With HSE06 hybrid DFT, we obtain for FrK<sub>3</sub>Br<sub>4</sub> in Cmmm, no. 65 (constrained to the FrRb<sub>3</sub>Br<sub>4</sub> lattice) a lowest optical phonon at the zone centre (negative if imaginary) of 30.30 cm⁻¹.
Experimentally, unstrained CuGaTe2 (chalcopyrite, I-42d) has a band gap of 1.23 eV. With HSE06 hybrid DFT, we obtain for chalcopyrite CuGaTe<sub>2</sub> in I-42d, no. 122 (+3% uniaxial deformation along [100], cell otherwise fixed) a calculated smallest direct gap of 1.181 eV, an energy relative to the unstrained cell of 5.596 meV/atom and a uniaxial stress, positive in tension of 2.128 GPa.
With MACE-MPA-0 (machine-learned potential), we obtain for TaRuNi4 in F-43m (remark: without LO-TO splitting) a top optical phonon of 380 cm-1.
With MACE-MPA-0+D3(BJ) (machine-learned potential), we obtain for BiSb3P4Se4 in P1 a lowest optical phonon at the zone centre (negative if imaginary) of 29.45 cm⁻¹.
With r2SCAN meta-GGA, we obtain for CrRu5 in Cmmm a bulk modulus of 321 GPa.
Calculations on Ga<sub>3</sub>PAs<sub>2</sub> in Pmm2, no. 25 with HSE06 hybrid DFT yield a calculated smallest direct gap of 1.768 eV.
Calculations on CaO<sub>2</sub> in C2/c, no. 15 with r2SCAN meta-GGA yield a volume of 12.6 Å³/atom.
Calculations on Cu<sub>5</sub>Au in C2/m, no. 12 with PET-MAD-S 1.6 (machine-learned potential) yield a lowest optical phonon at the zone centre (negative if imaginary) of 89.43 cm⁻¹.
Calculations on MgHfPt<sub>2</sub> in Fm-3m, no. 225 with DFT-LDA yield a density of states within about 0.2 eV of the Fermi level of 0.464 states/eV per atom and a mean Fermi velocity of 7.898 10⁵ m/s.
Calculations on HfPt<sub>2</sub>Ge<sub>3</sub> in Pm, no. 6 with HSE06 hybrid DFT yield a calculated band gap of 0.00 eV.
With r2SCAN meta-GGA, we obtain for Mg<sub>2</sub>In<sub>3</sub>GaO<sub>8</sub> in R-3m, no. 166 (-1.2% biaxial strain parallel to (11-20)) a volume of 12.0 Å³/atom.
In the lab, Ba3P2O8 (R-3m) shows a highest zone-centre phonon of 1043 cm⁻¹ (powder, Raman). Calculations on palmierite-type Ba<sub>3</sub>P<sub>2</sub>O<sub>8</sub> with r2SCAN meta-GGA (remark: without LO-TO splitting) yield a top optical phonon of 1045 cm-1.
Calculations on SrPt2ZnAl in I-4m2 with HSE06 hybrid DFT yield a calculated band gap of 0.00 eV.
Calculations on Pd2CuZn5 in I4/mmm with vdW-DF-cx yield a volume of 13.4 Å³/atom.
Calculations on Ni<sub>3</sub>In<sub>2</sub>Sb in P6/mmm, no. 191 with AM05 yield a volume of 16.7 Å³/atom.
With HSE06 hybrid DFT, we obtain for In<sub>4</sub>Ga<sub>2</sub>P<sub>3</sub>As<sub>3</sub> in P3m1, no. 156 a calculated smallest direct gap of 0.807 eV.